Calculated properties

crystal; space group; case; functional; remark; result; observed
Ni3Pt (001) surface; C2/c, #15; 7.3 Å film; DFT (PBE); -; surface energy 2.06 J m⁻²; -
ordered W0.75Mo0.25N; Cm, #8; neutral v_W (site 2 of 3), 24-atom cell; DFT (PBE); -; "average outward relaxation of the first-neighbor shell around the defect 0.068 Å; maximum host-atom displacement 0.133 Å"; -
beta-zirconium nitride chloride; -; ultrathin sheet, 2 layers; DFT-LDA; -; conduction band minimum below the vacuum level 5.04 eV; -
TlAgAl2F8; I4/mmm; -; AM05; -; hole effective mass mh* harmonically averaged over directions 1.238 mₑ; -
SnZr2Ba3O9; P-3m1, #164; -; MACE-MPA-0 (machine-learned potential); -; bulk modulus 143 GPa; -
ordered PbS0.5Se0.5; R-3m, #166; -; PBE0@PBE; -; computed minimum vertical band gap 1.367 eV; PbS0.5Se0.5 (alloy, Fm-3m): band gap = 0.33 eV (300 K)
Pd3Co4 (100) surface; C2/m, #12; 10.4 Å film; PET-OMat-S (machine-learned potential); -; surface energy 1.91 J m⁻²; -
ordered Hf0.5Zr0.5S2; C2/m, #12; ultrathin sheet, 2 layers; DFT-LDA; -; VBM depth below vacuum 6.55 eV; -
Zn2Ca2S3Se (11-20) surface; P3m1, #156; 8.3 Å film; DFT (PBE); -; conduction band minimum below the vacuum level 2.80 eV; -
GeSi2C2Sn; P3m1, #156; N_C (next to 1 Si), 25% N; TPSS; doubtful; near-Fermi-level density of states (DOS, window half-width ≈ 0.4 eV) 0.142 states/eV per atom; -
In5GaN6; P3m1; -; revPBE+D3(BJ); -; computed energy separation between the highest filled and lowest empty states 0.000 eV; -
AlCu2Co2; Imm2, #44; -; DFT (PBEsol); -; volume 11.4 Å3/atom; -